## MgHg6Te7 (R3m), uniaxial [0001] strain of +1.6%
PET-MAD-S 1.6+D3(BJ) (machine-learned potential) results
remark: without LO-TO splitting
highest optical phonon frequency at Γ: 266 cm-1

## lithium indium telluride (P-3m1)
GAM results
average volume per atom: 30.2 Å^3/atom

## CuPS3 (P42/mnm), at 2 GPa
HSE06 results
computed band gap: 2.27 eV
expt.: CuPS3 (P42/mnm) at ambient pressure: band gap = 2.2 eV (298 K, UV-vis diffuse reflectance)

## Sn3Ge2Si (P3m1)
PET-OMat-S (machine-learned potential) results
remark: without LO-TO splitting
highest optical phonon frequency at Γ: 321 cm-1

## chalcopyrite CdSiAs2 (I-42d), -1% biaxial strain in the (100) plane
HISS results
computed band gap: 1.93 eV
expt.: unstrained CdSiAs2 (chalcopyrite, I-42d): band gap = 1.55 eV (at Γ)

## WTiMo2Te8 (Pmm2), pressure: 0.5 GPa
HSE06 results
near-Fermi-level density of states (DOS, window half-width ≈ 0.4 eV): 0.315 states/eV per atom

## Mg2Zn3Se3TeS (Cm)
r²SCAN results
highest zone-center phonon frequency of the computed cell: 339.7 cm-1
ΔH_mix relative to Mg2Zn3Se3Te2 (Cm) and Mg2Zn3Se3S2 (Cm): 19.60 meV atom⁻¹

## FeIr4 (I4/m)
SOGGA results
remark: not the ground state
computed band gap: 0.00 eV